DFT results

[TASK] Cd₃Mg₂S₃Se₂ (Imm2), uniaxially strained by -1% along [001]: calculated electronic band gap = 3.0 eV
[PBEsol] Al₇As₃Sb₄ (R3), in the unit cell of Ga₇As₃Sb₄: calculated electronic band gap = 1.1 eV
[revTPSS] NaF₅ (I4₁/amd): calculated electronic band gap = 1.2 eV
[M06-2X] CdI2-type SiS₂ (P3̄m1), at 8 GPa: calculated electronic band gap = 4.2 eV
[HISS] Al₅CoTi₂ (C2/m): calculated electronic band gap = 0.0 eV
[HSE06+D3] SnSiSSe₃ (P2₁/m), in the unit cell of SnGeSSe₃: calculated electronic band gap = 1.4 eV
[LDA] CoUP₂ (P4/nmm), uniaxially strained by +1% along [001]: calculated electronic band gap = 0.0 eV
[r²SCAN] ZnCa₂NSb (P2₁/m), +0.5% (100) biaxial strain: calculated electronic band gap = 0.5 eV
[r²SCAN] MoP (P6₃/mmc), +2% (0001) biaxial strain: calculated electronic band gap = 0.0 eV [expt.: unstrained MoP (P-6m2): band gap = 0 eV (a metal, no gap)]
[r2SCANh] GeSe₂ (I4̄2d): calculated electronic band gap = 2.6 eV [expt.: GeSe2 (amorphous): optical gap = 2.2 eV (optical absorption)]
[r2SCAN+rVV10] BiInRbH (P3m1): calculated electronic band gap = 0.3 eV
[HSE06] YB2C (Pmma), on the lattice of UB2C: calculated electronic band gap = 0.0 eV